[PBEsol] Ca3PbS4 (space group P4/mmm) (remark: without LO-TO splitting): maximum zone-center phonon frequency (no LO-TO splitting) = 275 cm-1
[SCAN+rVV10] Fr2Rb2CuAg3Te4 (space group Cm): hole effective mass (harmonic mean over directions) = 0.137 mₑ
[PBEsol] Ga5AlP3Sb3 (space group P3m1), keeping the Ga5AlP3As3 lattice: mean density of states in a window of roughly ±0.4 eV centred on E_F = 0.076 states/eV per atom
[rev-vdW-DF2] SnHfSiGeO7 (space group P1): volume per atom = 13.4 Å³ per atom
[PBEsol+DMFT] Rh2IrSb (space group I4/mmm): highest long-lived on-site d-electron moment in the paramagnetic (PM) phase = 0.139 μ_B, instantaneous d-shell moment (maximum over sites) = 1.210 μ_B, quasi-particle mass in units of the bare band mass = 1.121
[PBEsol] Ti2SiGe (space group Amm2): volume per atom = 15.0 Å³ per atom
[HSE06] T′-lanthanum cuprate: calculated electronic band gap = 0.00 eV
[HSE06+D3] CS2 (carbon disulfide) (space group Cmce), 1.5 GPa: a-axis length = 6.069 Å, length of lattice vector b = 5.245 Å, cell length c = 8.983 Å, mass per unit volume = 1.768 g/cm³, mean distance to the closest neighbouring atom = 1.541 Å, distance from carbon to the closest atom in its first coordination shell = 1.541 Å [measured: CS2 (Cmce): a = 6.344, b = 5.524, c = 8.997 Å (single crystal, 143 K, single-crystal X-ray diffraction, on the paper's own axes); CS2 (Cmce) at ambient pressure: density = 1.554 g/cm³]
[HSE06] Bi2S3 (bismuth sulfide) (space group R-3c), uniaxial [0001] strain of -0.8%: calculated electronic band gap = 1.80 eV [measured: unstrained Bi2S3 (phase not stated): band gap = 1.3 eV (direct, approximate)]
[HSE12s] LaNiRuGe2 (space group I-4m2) (remark: without LO-TO splitting): maximum zone-center phonon frequency (no LO-TO splitting) = 282 cm-1
[SOGGA11] ZrSe (space group P4/nmm) (remark: doubtful: it relaxed to a cell whose proportions differ from the given one's by over 8%): mean density of states in a window of roughly ±0.4 eV centred on E_F = 0.646 states/eV per atom
[r2SCAN] NbWSbP (space group Imm2), on the lattice of NbWAsP: calculated electronic band gap = 0.00 eV